Calculated properties

Compound & Symmetry & System & Method & Remark & Result & experiment \\
\hline
Hf₂In₂C & R-3m & - & PET-OMAD-S (machine-learned potential) & - & single-crystal elastic constant C44 31.59 GPa; ν (Hill average) 0.287; longitudinal acoustic velocity (polycrystalline average) 4.049 km/s; shear sound speed (polycrystalline) 2.215 km/s; Debye temperature from elastic constants 275.7 K & - \\
KLiWO4 & I-4 & - & PET-OMat-S (machine-learned potential) & - & atomic volume 20 Å³ per atom & - \\
BaLaAl₂O₆ & P4/mmm & - & PBEsol & - & formation enthalpy -3.0 eV atom⁻¹ & - \\
Sm2CrMoO8 & I-4m2 & +3% uniaxial strain along [001] & HSE06 & doubtful: the run may have ended in a false, metastable or unconverged electronic or spin state & theoretical energy band gap 0.0 eV & - \\
Mg3NbIr4 & I4/mmm & - & PET-OMat-S (machine-learned potential) & - & shear sound speed (polycrystalline) 2.584 km/s; Debye temperature from elastic constants 344.4 K & - \\
Sr₂BiTaO₆ & Fm-3m & - & HSE06 & - & crystallographic density Dx 7.149 g/cm³; ⟨dNN⟩ 2.210 Å; unit cell dimension a 8.501 Å; avg. NN distance at the Sr site (12 neighbors) 3.009 Å & - \\
V₃Se₄ & P-1 & +0.75% uniaxial strain along [001] & r²SCAN & doubtful: it relaxed to a cell whose proportions differ from the given one's by over 8% & theoretical energy band gap 0.1 eV & - \\
SrLaPt₂P₂ & P-3m1 & - & PET-OMat-S (machine-learned potential) & - & formation enthalpy -1.3 eV atom⁻¹ & - \\
antifluorite magnesium germanide & Fm-3m & - & vdW-DF-cx & - & atomic volume 22 Å³ per atom & - \\
Al₅N₂PAs₂ & R3m & - & HSE06 & - & theoretical energy band gap 0.0 eV & - \\
Sc₂InGaO₆ & R-3 & R-3 order with 33% unlike pairs & PBEsol & - & energy per atom referenced to the R-3-ordered phase with 67% unlike pairs -15.64 meV per atom & - \\
orthoenstatite magnesium metasilicate & - & - & rigid-ion Morse (force field) & - & atomic volume 11 Å³ per atom & volume 10.43 Å³/atom (diffraction) \\
Pt5ZnSi & P4/mmm & - & r²SCAN & - & isotropic shear modulus μ (Hill approximation) 79.44 GPa; isotropic Young's modulus in the Voigt–Reuss–Hill (VRH) scheme 213.5 GPa; single-crystal elastic constant C11 313.1 GPa; single-crystal elastic constant C12 208.8 GPa; single-crystal elastic constant C13 175.5 GPa; single-crystal elastic constant C33 304.8 GPa & - \\
MnPd₅ & Cmmm & - & LDA & - & near-Fermi-level density of states (DOS, window half-width ≈ 0.2 eV) 1.252 states/eV per atom; spin polarisation near the Fermi level 20.82 %; largest local magnetic moment (spin contribution) 3.608 μB & - \\
Mg₂Zr₂Mn & I4/mmm & - & PBEsol & - & atomic volume 20 Å³ per atom & - \\
cadmium aluminate & P2₁/m & -2% biaxial strain in the (001) plane & PBEsol & - & electron effective mass m* 0.35 m₀ & - \\